Calculated properties

cubic Hf₄C₃N (Pm-3m) by DFT (PBE) (remark: doubtful: it includes the strain energy of another functional's geometry) -> formation energy -1.25 eV/atom
rhombohedral MnBi₂P₂I₂ (R-3m), biaxially strained by -1.5% in the (0001) plane by rev-vdW-DF2 -> strain normal to the (0001) plane 1.023 %
trigonal SnSi₅C₆ (P3m1) by GFN1-xTB (tight binding) -> calculated smallest direct gap 2.531 eV
PbSnSSe (Pmm2) by DFT (PBEsol) (remark: doubtful: it includes the strain energy of another functional's geometry) -> formation energy -0.47 eV/atom
monoclinic InGaAl₂N₄ (Pm), biaxially strained by +2% in the (001) plane by PET-OMat-S (machine-learned potential) -> volume 12.5 Å³/atom
MoTaS2Te2 (P-6m2) by PBE+rVV10L -> density of states within about 0.2 eV of the Fermi level 0.587 states/eV per atom
hcp titanium by DFT (PBEsol) -> density of states within about 0.2 eV of the Fermi level 1.058 states/eV per atom, Drude plasma energy (mean over directions) 3.940 eV, Drude plasma energy (in the basal plane) 3.910 eV, Drude plasma energy (along c) 3.998 eV, resistivity times mean free path, ρλ (mean over directions) 11.37 10⁻¹⁶ Ω m², resistivity times mean free path, ρλ (in the basal plane) 12.35 10⁻¹⁶ Ω m²; vs measured: plasma energy 2.52 eV (Drude fit by eye to infrared optical constants)
monoclinic W₄S₃Se₅ (Cm), biaxially strained by +0.75% in the (100) plane by DFT-LDA -> hole mass (harmonic mean over directions) 0.697 m_e
tetragonal ScYN₂ (P4/mmm) by SevenNet-l3i5 (machine-learned potential) -> formation energy -1.75 eV/atom
Sn3Se2Te (P-3m1) by DFT (PBEsol) -> lattice constant a 4.279 Å, lattice constant c 10.47 Å, density 6.422 g/cm³, mean distance to the nearest neighbour 3.003 Å, shortest distance from Sn to its first shell of neighbours 2.980 Å, longest distance from Sn to its first shell of neighbours 3.116 Å
monoclinic In₂B₂PSbAs₂ (C2) by DFT (PBE) (remark: without LO-TO splitting) -> highest zone-center phonon frequency 624 cm-1
matlockite PbFCl, biaxially strained by -0.75% in the (001) plane by DFT (PBEsol) -> volume 19.6 Å³/atom; vs measured: unstrained PbFCl (P4/nmm): volume 20.31 Å³/atom (diffraction)